Computed values

Compound  Space group  Case  expt.  Method  Remark  Result
NbN  No. 189  -  NbN (hexagonal epsilon, P63/mmc): bulk modulus = 373 GPa (ceramic, 300 K, ultrasonic measurements)  GGA-PBEsol  -  compression modulus 306 GPa
LaF3  No. 164  -  LaF3 (phase not stated): bulk modulus = 160.5 GPa (high-pressure phase)  r²SCAN  -  compression modulus 65 GPa
Bi3Sn2Cu  No. 143  -  -  r²SCAN+rVV10  -  calculated band-gap energy 0.00 eV
Y3TiO6  Ia-3  -  -  r²SCAN+U  -  average volume per atom 13.9 Å^3/atom
SiAs  No. 227  -  SiAs (C2/m): band gap = 1.45 eV (powder, diffuse reflectance)  HSE06  -  calculated minimum direct band gap 2.21 eV; calculated band gap with SOC 2.10 eV
ZrCa2S4  No. 55  -  -  r²SCAN+rVV10  -  shear modulus 34 GPa; E 86 GPa
RuFe  No. 221  double counting: fixed, bands: pbesol, kelvin: 600  -  PBEsol+DMFT at 600 K with a fixed double counting, paramagnetic  -  PM-state E_gap (DMFT) 0.0 eV; maximum persistent local magnetic moment along one axis in the paramagnetic state (DMFT) 2.41 μB; maximum instantaneous local moment along a single axis (DMFT) 2.69 μB
VMgSrF6  No. 15  -  -  r²SCAN+U  -  net magnetization 0.00 Bohr magnetons per atom
Mn2Si3O8  No. 81  -  -  r²SCAN  -  maximum magnetic moment on an individual atom 3.96 μB; volume magnetization μ0M 0.00 T; min(E_non-FM) − EFM -232 meV per magnetic atom
BiOF  No. 57  -  -  r²SCAN  -  shear modulus 30 GPa; E 78 GPa
Ag3NiPd6Se8  P1  -  -  r²SCAN  -  shear modulus 23 GPa; E 61 GPa
AlSr2O3  No. 71  -  -  r²SCAN  -  average volume per atom 14.5 Å^3/atom
Cr2B  I4/mcm  double counting: fixed, bands: r2scan, kelvin: 600  -  r²SCAN+DMFT at 600 K with a fixed double counting  -  magnetic-ion contribution to the states at the poorer edge of the DMFT gap (0 if there is no gap or a wide band sets it) 0.00 %
Be6P3N  P-1  -  -  r²SCAN  -  E_f -0.41 eV atom⁻¹
HB3O5  P21  -  -  r²SCAN  -  calculated band-gap energy 8.60 eV
FeCaAs2  No. 11  -  -  GGA-PBEsol  -  average volume per atom 18.5 Å^3/atom
Ga3Mn3Mg4  No. 146  -  -  r²SCAN  -  maximum magnetic moment on an individual atom 3.76 μB; volume magnetization μ0M 0.19 T; abs(P(EF)) 21 %; min(E_non-FM) − EFM -72.6 meV per magnetic atom
HoMnPS  Pnma  -  -  r²SCAN+rVV10  4f moments left out  maximum magnetic moment on an individual atom 4.04 μB; volume magnetization μ0M 0.00 T; min(E_non-FM) − EFM -210 meV per magnetic atom
In2Zn3O4  No. 166  -  -  r²SCAN  -  average volume per atom 14.2 Å^3/atom
RhFeSc2  No. 225  -  -  r²SCAN  -  E_f -0.46 eV atom⁻¹
Mn2SnSb  Pnma  -  -  r²SCAN with spin-orbit coupling in second variation  -  r2SCAN m_orb at the site with the largest local moment 0.016 μB
VLa2Te5  No. 123  -  -  r²SCAN+rVV10  -  E_f -1.26 eV atom⁻¹
ZnSc3HfNb5N10  C2221  -  -  r²SCAN  -  ρ 7.59 g/cm³; formation energy with respect to competing phases 3 meV per atom; E_coh per atom 6.63 eV atom⁻¹
AlPO4  No. 70  -  AlPO4 (phase not stated): density = 2.56 g/cm³ (specific gravity)  r²SCAN+rVV10  -  ρ 1.64 g/cm³; formation energy with respect to competing phases 49 meV per atom; E_coh per atom 5.95 eV atom⁻¹
SnNbSe4  P2/m  -  -  r²SCAN+rVV10  -  net magnetization 0.00 Bohr magnetons per atom
PbIn2S4  Pnma  -  -  the RPA on formation and cohesion (on r²SCAN's orbitals)  -  E_coh (RPA) 3.43 eV atom⁻¹
ScNiO2  No. 12  -  -  r²SCAN  -  shear modulus 52 GPa; E 141 GPa
FeSc3O6  Pcca  -  -  r²SCAN+U  -  net magnetization 0.00 Bohr magnetons per atom
Ti2PN  No. 194  -  -  r²SCAN+rVV10  -  ρ 4.83 g/cm³; formation energy with respect to competing phases 123 meV per atom; E_coh per atom 6.10 eV atom⁻¹; D(EF) 0.31 per eV per atom
CaYPt2  Cmcm  -  -  revTPSS  -  ρ 9.64 g/cm³; D(EF) 0.50 per eV per atom
Fe2Zn3Ba4Si3O16  No. 4  -  -  r²SCAN  -  average volume per atom 14.8 Å^3/atom
SnCr5  No. 12  double counting: fixed, bands: pbesol, kelvin: 600  -  PBEsol+DMFT at 600 K with a fixed double counting, paramagnetic  -  PM-state E_gap (DMFT) 0.0 eV; DFT+DMFT mass enhancement factor 2.56; Sommerfeld coefficient γ per formula unit from DMFT 39.1 mJ/(mol K²); maximum persistent local magnetic moment along one axis in the paramagnetic state (DMFT) 1.45 μB; maximum instantaneous local moment along a single axis (DMFT) 2.66 μB